DFT-PBEsol run on GeSi15 (space group R3), silicon-site phosphorus (site 5 of 7), site fraction 1/30 finished: ΔE_sub = -0.14 eV
DFT (r2SCAN) run on Mn4GeS8 (space group F-43m), (001) surface, 13.9 Å film finished: surface energy = 0.19 J m⁻²
DFT-PBEsol run on Co3Ru5(11-20) surface (space group P3m1), thickness t = 4.0 Å finished: mean nearest-neighbor separation = 2.382 Å, film thickness (nucleus to nucleus) = 2.469 Å, smallest interatomic separation = 2.270 Å
WC run on LiFeHfTiO6 (space group R3) (remark: doubtful: it includes the strain energy of another functional's geometry) finished: LiFeTi2O6–LiFeHf2O6 mixing energy (R3 endmembers as reference) = -0.125 meV per atom
DFT (r2SCAN) run on hexagonal potassium bismuthide(0001) surface (space group P63/mmc), thickness t = 5.4 Å finished: surface energy = 0.20 J m⁻²
DFT-PBEsol run on MnCu2Zn6 (space group C2/m) (remark: not the ground state; without LO-TO splitting) finished: ω_max(Γ) = 235 cm⁻¹
DFT (r2SCAN) run on Ti6Cr2C3N5 (space group P1), neutral C vacancy (site 1 of 3), 32-atom cell finished: DOS within ~0.4 eV of EF = 0.311 states/eV per atom, spin polarization near the Fermi level = -9.18 %, total magnetic moment per cell = 8.966 Bohr magnetons, highest spin moment of any atom = 2.465 Bohr magnetons
hybrid DFT (HSE06) run on magnesium selenide (space group Pmmn), selenium-site sulfur (site 2 of 2), dopant: S, 2.78% finished: calculated largest spacing between adjacent energy levels near the Fermi level = 3.563 eV, calculated gap between the highest occupied and lowest unoccupied levels = 3.563 eV; vs measured: undoped MgSe (zinc blende, F-43m): band gap = 4.05 eV (300 K)
MS-B86bl run on GaAl3N3P (space group Cm) finished: DOS within ~0.4 eV of EF = 0.093 states/eV per atom
DFT-PBEsol run on Hg2AsCl2 (space group C2/m), neutral Cl vacancy (site 2 of 3), 40-atom cell, from the pure elements (remark: doubtful: a label or description may not fit the structure that was computed) finished: E_f = 1.52 eV
hybrid DFT (HSE06) run on CuAu5(010) surface (space group Amm2), thickness t = 4.3 Å (remark: doubtful: it includes the strain energy of another functional's geometry) finished: surface energy = 1.05 J m⁻²
r2SCAN+rVV10 run on Ge2Sb4SeTe7 (space group Cm), Ti substituting for Sb (site 1 of 4), 1 in 12 finished: length of lattice vector a = 7.265 Å, lattice parameter b = 4.195 Å, c-axis length = 27.89 Å, ⟨d⟩ from the doped site to its 6 NNs = 2.867 Å, change in average atomic volume = -0.764 %
PET-OMat-S (machine-learned potential) run on Pd2YMg (space group P4/mmm) finished: G_Hill = 28.63 GPa, Hill-averaged Young's modulus = 77.18 GPa, single-crystal elastic constant C11 = 107.0 GPa, single-crystal elastic constant C12 = 71.11 GPa, single-crystal elastic constant C13 = 71.84 GPa, single-crystal elastic constant C33 = 119.7 GPa
DFT-PBEsol run on Cd4BeTe5 (space group Imm2) (remark: without LO-TO splitting) finished: ω_max(Γ) = 440 cm⁻¹
r2SCANh run on M-yttrium niobate finished: calculated largest spacing between adjacent energy levels near the Fermi level = 4.954 eV, calculated gap between the highest occupied and lowest unoccupied levels = 4.954 eV; vs measured: band gap = 4.55 eV (monoclinic fergusonite, powder, UV-vis diffuse reflectance)
DFT (r2SCAN) run on Eu2H3Cl (space group P-3m1), neutral hydrogen vacancy (12-fold site), cell size N_atoms = 24 finished: total magnetic moment per cell = 56.94 Bohr magnetons, highest spin moment of any atom = 6.778 Bohr magnetons
hybrid DFT (HSE06) run on Rh4SiP (space group R-3m), phosphorus-site arsenic, site fraction 1/4 finished: DOS within ~0.4 eV of EF = 0.362 states/eV per atom
optB88-vdW run on Y3Pd2 (space group P4/mbm), (100) surface, 3.8 Å film finished: vacuum work function = 3.31 eV
BEEF-vdW run on ZnSn3O4 (space group Amm2), isolated sheet, 2 monolayers (remark: doubtful) finished: ionization energy = 4.55 eV
SOGGA run on Ga3In5Se4S4 (space group P3m1), neutral gallium vacancy (site 2 of 3), cell size N_atoms = 48 (remark: doubtful: the moment doesn't fit the electron count, so bands are partly filled on this k-mesh) finished: total magnetic moment per cell = 0.626 Bohr magnetons, highest spin moment of any atom = 0.049 Bohr magnetons
hybrid DFT (HSE06) run on Cu7Nb6(10-11) surface (space group R-3m), thickness t = 12.6 Å (remark: doubtful: it includes the strain energy of another functional's geometry) finished: surface energy = 2.16 J m⁻²
DFT (LDA) run on TaZr5AsN5 (space group Cm), close dopant pair (remark: doubtful: it includes the strain energy of another functional's geometry) finished: E_int of the pair (< 0 for attraction) = -1.226 eV
DFT (r2SCAN) run on ScInGa2O6 (space group Cm), S substituting for O (next to 3 Ga), 1 in 18 finished: ΔE_sub = 1.77 eV
MACE-MPA-0 (machine-learned potential) run on SrCaSb (space group I4/mmm) finished: atomic volume = 34.8 A^3/atom